Crystal  Symmetry  Case  Functional  Remark  Result  measured
PtS  P42/mmc  -  rev-vdW-DF2  -  cell length a 3.498 angstrom; lattice parameter c 6.139 angstrom  a = 3.47, c = 6.11 Å (X-ray powder diffraction)
B2 AuEr  -  -  vdW-DF2  -  E_f -0.94 eV per atom  -
rock salt RbBr  Fm-3m, No. 225  on the r2SCAN+rVV10 structure  HSE06  -  calculated VBM–CBM gap 5.52 eV  band gap 7.5 eV (at an uncertain temperature)
β-MnS  -  -  vdW-DF3-opt2  -  Mn spin moment 3.73 μB  ordered moment 5 μB (β, for Mn, 4.7 K)
Ga2BaGe2O8  P21/c, No. 14  -  r²SCAN0  -  electronic dielectric constant 2.66  -
MoPt2-type Pt2V  -  -  optB86b-vdW  -  net magnetic moment μ 0.00 μB/atom  -
CuAl2-type Fe2B  -  -  PBE  -  Fe spin moment 1.88 μB  ordered moment 1.9 μB (tetragonal CuAl2-type, for Fe)
Fe3P (iron phosphide)  I-4, No. 82  -  rev-vdW-DF2  -  cell length a 8.984 angstrom; lattice parameter c 4.350 angstrom  a = 9.1, c = 4.45 Å (tetragonal)
Cs2HgCl4 (cesium mercury chloride)  Pnma, No. 62  -  r²SCAN+D3  -  cell length a 9.897 angstrom; b-axis length 7.476 angstrom; lattice parameter c 13.330 angstrom  a = 9.789, b = 7.541, c = 13.418 Å (diffraction, on the paper's own axes)
Co2FeSi (cobalt iron silicide)  Fm-3m, No. 225  -  PBEsol  -  cell length a 5.552 angstrom  a = 5.64 Å (298 K)
pyrochlore Ti2Y2O7  -  -  r²SCAN+D3  the highest of several  longitudinal optical phonon frequency at the Γ point 739 cm-1  -
ilmenite TiFeO3  R-3, No. 148  -  MS2  -  volume 9.5 Å³/atom  volume 10.53 Å³/atom (diffraction)